DFT results

Crystal; Space group; System; experiment; Method; Cell volume per atom [Å^3/atom]
ScCu2InO4; P-3m1; +1% biaxial strain in the (0001) plane; -; DFT-PBEsol; 13.3
HfWTi3C5; #160; +2% [0001] uniaxial strain; -; DFT-PBEsol; 10.5
GaAlO3; #221; -; -; DFT-PBEsol; 9.6
LiScNi2O4; #123; -; -; DFT-PBE; 10.1
AgAlB4C4; #10; -; -; DFT-PBE; 9.7
cubic Si3N4; -; -; Si3N4 (P63/m): volume 10.39 Å³/atom (150 K, diffraction); DFT-PBE; 8.4
C54 TiSi2; -; -; volume 14.14 Å³/atom (diffraction); WC; 13.9
Ge3Si5; #8; -; -; DFT-r2SCAN; 21.0
InAlPBi; R3m; -1.5% biaxial strain in the (0001) plane; -; MACE-MPA-0 (machine-learned potential); 29.1
WVN2; Pmm2; -; -; DFT-r2SCAN; 9.4
Li3Ag2F5; #71; biaxially strained by +1.6% in the (001) plane; -; PET-MAD-S 1.6 (machine-learned potential); 10.8
W3MoO12; #75; biaxially strained by -2% in the (001) plane; -; DFT-PBE; 13.8